First-principles data

formula, space group, case, theory, remark, highest-frequency Γ mode without LO–TO splitting [cm^-1], experiment
Zr3PtS4Se2Te2, "P1, no. 1", -, rVV10, without LO-TO splitting, 312, -
CuAuZnGeS4, I-4, -, PBEsol, without LO-TO splitting, 345, -
ordered InAs0.2Sb0.8, "I-4, no. 82", -, SevenNet-0 (machine-learned potential), without LO-TO splitting, 181, -
K3LuNb2O8, P-3m1, -, SevenNet-0 (machine-learned potential), without LO-TO splitting, 871, -
PtAg3, Pm-3m, +2% uniaxial strain along [111], PBEsol, without LO-TO splitting, 188, -
SrRhSi3, "I4mm, no. 107", -, HSE06, without LO-TO splitting, 342, -
ordered MgSe0.5Te0.5, "I-42d, no. 122", biaxially strained by -0.75% in the (100) plane, PBEsol, without LO-TO splitting, 301, -
fluorine, "P63/m, no. 176", P = 4 GPa, rVV10, without LO-TO splitting, 942, -
ordered In0.25Ga0.75P0.25Sb0.75, "P3m1, no. 156", "under uniaxial strain of +2% in the [0001] direction, other dimensions fixed", PET-OMat-S (machine-learned potential), without LO-TO splitting, 305, -
GaAlBAs3, P3m1, at 10 GPa, r2SCAN, without LO-TO splitting, 682, -
ordered Zr0.5Ti0.5Ta2Mo3, "C2/m, no. 12", P = 5 GPa, PBEsol, without LO-TO splitting, 267, -
zinc-blende beryllium oxide, -, -, HISS, without LO-TO splitting, 743, "BeO (bromellite, P63mc): highest zone-centre phonon = 1097 cm⁻¹ (Raman)"
Hf5CN4, "I4/m, no. 87", P = 6 GPa, r2SCAN, without LO-TO splitting, 629, -
Ti4Mn, "I4/m, no. 87", -, PBEsol, without LO-TO splitting, 282, -
BiGaF6, "R-3, no. 148", -, r2SCAN, doubtful: it relaxed to a cell whose proportions differ from the given one's by over 8%; without LO-TO splitting, 582, -
rhombohedral antimony, -, +1.12% [1-100]/[0001] shear strain, optB88-vdW, without LO-TO splitting, 149, "unstrained Sb (R-3m): highest zone-centre phonon = 150.8 cm⁻¹ (single crystal, 290 K, femtosecond pump-probe reflectivity)"